DFT results

Pb5SnS3Te3 [P3m1], +2.4% uniaxial strain along [0001] by PET-OMAD-S (machine-learned potential) → volume per atom 29.1 A^3/atom
SnTeSe [Pmn21] by PET-OMat-S (machine-learned potential) (remark: doubtful: it relaxed to a cell whose proportions differ from the given one's by over 8%) → volume per atom 33.5 A^3/atom
LuCu2O4 [I41/a] by GGA-PBEsol → volume per atom 10.4 A^3/atom
ordered CdS0.2Te0.8 [C2/m] by GGA-PBEsol → volume per atom 25.5 A^3/atom
KBa2O6I [Fm-3m] by BEEF-vdW → volume per atom 16.8 A^3/atom
ZrScC4 [P6/mmm] by BEEF-vdW → volume per atom 8.9 A^3/atom
C10H6Te2 [P-1] by rVV10 → volume per atom 12.6 A^3/atom; vs experiment: volume = 13.11 Å³/atom (298 K, diffraction)
Sr2In6Cd [P-3m1] by WC → volume per atom 27.4 A^3/atom
Nb2GaC [R3m] by PET-OMAD-S (machine-learned potential) → volume per atom 14.2 A^3/atom
IrAl8 [I4/mmm], (110) biaxial strain, ε = -1.5% by HSE → volume per atom 15.1 A^3/atom
MgBe3Se4 [P-43m] by WC → volume per atom 19.2 A^3/atom
hcp Cu [P63/mmc] by MACE-MPA-0 (machine-learned potential) → volume per atom 12.0 A^3/atom; vs experiment: Cu (Fm-3m): volume = 11.81 Å³/atom (diffraction)
Au4AgSn [C2/m] by r²SCAN → volume per atom 18.4 A^3/atom
CaZnCdTeO6 [R3] by HSE → volume per atom 12.5 A^3/atom
Ga2Se2Te [I41md], (100) biaxial strain, ε = +1% by HSE → volume per atom 29.9 A^3/atom; vs experiment: unstrained Ga2Se2Te (I41md): volume = 28.26 Å³/atom (diffraction)
Ni4CuAgIn6 [P2/m] by GGA-PBEsol → volume per atom 17.8 A^3/atom
ordered In0.75Ga0.25P0.25As0.75 [Cm], (001) biaxial strain, ε = -2% by BEEF-vdW → volume per atom 27.1 A^3/atom
Ru6Cd5P [Immm], P = 10 GPa by MACE-MPA-0 (machine-learned potential) → volume per atom 15.5 A^3/atom
Zr2NiGeSi [C2/m], (001) biaxial strain, ε = +2.4% by SevenNet-l3i5 (machine-learned potential) → volume per atom 17.0 A^3/atom
PtPdV6Si4 [Pm] by HSE → volume per atom 13.2 A^3/atom
CTe2 [P42/mnm], P = 1.5 GPa by optB88-vdW → volume per atom 32.4 A^3/atom
Nb2Ni2Zn3 [C2/m], +1% strain applied along the [010] axis by GGA-PBEsol → volume per atom 13.8 A^3/atom
TaCoSn [P-62m] by PET-OMat-S (machine-learned potential) → volume per atom 16.4 A^3/atom
Fe5Co2 [C2/m], +1.5% strain applied along the [010] axis by GGA-PBEsol → volume per atom 11.0 A^3/atom
Mo3Ge [P63/mmc] by DFT-LDA → volume per atom 14.7 A^3/atom
BaCaHgP2 [P1], P1 chemical order, 57% hetero-pairs by GGA-PBEsol → volume per atom 26.1 A^3/atom
CaYCo2Ga [Imm2] by MACE-MPA-0 (machine-learned potential) → volume per atom 18.7 A^3/atom
LiMnZrS4 [Imma] by GGA-PBEsol → volume per atom 19.1 A^3/atom
Eu2MnH6 [P-3m1] by GGA-PBEsol → volume per atom 9.5 A^3/atom
CsBiS2 [R3m] by HSE → volume per atom 30.6 A^3/atom
Pb7STe6 [R-3m] by GGA-PBEsol → volume per atom 32.2 A^3/atom
Li3Ga [Fm-3m] by BEEF-vdW → volume per atom 15.9 A^3/atom